{"compound": "orthorhombic Li2MgTiO4", "space_group": "Pna21, orthorhombic", "method": "r²SCAN", "V/N [Å^3/atom]": 11.1}
{"compound": "orthorhombic Fe2NiP6", "space_group": "Pnnm, orthorhombic", "method": "GGA-PBE", "V/N [Å^3/atom]": 13.1}
{"compound": "monoclinic P4O9", "space_group": "Cc, monoclinic", "method": "r2SCAN+D4", "V/N [Å^3/atom]": 13.4}
{"compound": "hexagonal Ba2Zn3Ga", "space_group": "P6/mmm, hexagonal", "method": "r²SCAN", "V/N [Å^3/atom]": 28.7}
{"compound": "trigonal RbBaGdH6", "space_group": "P-3, trigonal", "method": "r²SCAN", "V/N [Å^3/atom]": 17.9}
{"compound": "orthorhombic PtGeS", "space_group": "Pca21, orthorhombic", "method": "GGA-PBE", "V/N [Å^3/atom]": 17.5}
{"compound": "hexagonal PuF3", "space_group": "P63/mmc, hexagonal", "method": "r²SCAN", "V/N [Å^3/atom]": 13.1}
{"compound": "CeNi4B", "space_group": "P6/mmm", "system": "no spin", "method": "r²SCAN", "V/N [Å^3/atom]": 12.3}
{"compound": "orthorhombic TbPd2Cd4", "space_group": "Fmmm, orthorhombic", "method": "r²SCAN", "V/N [Å^3/atom]": 20.1}
{"compound": "cubic TiNb3", "space_group": "Fm-3m, cubic", "method": "GGA-PBE", "V/N [Å^3/atom]": 17.9}
{"compound": "cubic TaCoGe", "space_group": "F-43m, cubic", "method": "GGA-PBE", "V/N [Å^3/atom]": 15.5}
{"compound": "Ruddlesden–Popper Sr3Ru2O7", "space_group": "Ccce, orthorhombic", "experiment": "Sr3Ru2O7 (I4/mmm): volume 12.96 Å³/atom (diffraction)", "method": "r²SCAN", "V/N [Å^3/atom]": 13.1}
{"compound": "hexagonal NbCoGe", "space_group": "P63mc, hexagonal", "system": "no spin", "method": "r²SCAN", "V/N [Å^3/atom]": 14.5}
{"compound": "orthorhombic Be3(BO3)F3", "space_group": "Cmc21, orthorhombic", "method": "r²SCAN", "V/N [Å^3/atom]": 12.9}
{"compound": "rhombohedral Mg4ZnPbBi2", "space_group": "R3m, rhombohedral", "method": "r²SCAN", "V/N [Å^3/atom]": 26.6}
{"compound": "hexagonal MoCl3", "space_group": "P63/mcm, hexagonal", "experiment": "MoCl3 (C2/c): volume 22.32 Å³/atom (diffraction)", "method": "r2SCAN+rVV10", "V/N [Å^3/atom]": 24.5}
{"compound": "K2Ag4Cr3O12", "space_group": "P1", "method": "r²SCAN", "V/N [Å^3/atom]": 15.8}
{"compound": "trigonal Mn2WO6", "space_group": "P-31c, trigonal", "method": "GGA-PBE", "V/N [Å^3/atom]": 10.8}
{"compound": "BaSc(BO3)(CO3)", "space_group": "R3c", "method": "r²SCAN", "V/N [Å^3/atom]": 12.9}
{"compound": "monoclinic CrFe5C2", "space_group": "P21/m, monoclinic", "method": "GGA-PBE", "V/N [Å^3/atom]": 9.4}
{"compound": "cubic KBiF6", "space_group": "Fm-3m, cubic", "experiment": "KBiF6 (P-4c2): volume 17.33 Å³/atom (diffraction)", "method": "GGA-PBE", "V/N [Å^3/atom]": 26.1}
{"compound": "hexagonal Sc10Al3Sn3", "space_group": "P-62m, hexagonal", "method": "GGA-PBE", "V/N [Å^3/atom]": 22.8}
{"compound": "Ac3Pt4Ge4", "space_group": "C2/m", "method": "r²SCAN", "V/N [Å^3/atom]": 22.8}
{"compound": "orthorhombic LaPt", "space_group": "Pnma, orthorhombic", "method": "GGA-PBE", "V/N [Å^3/atom]": 25.5}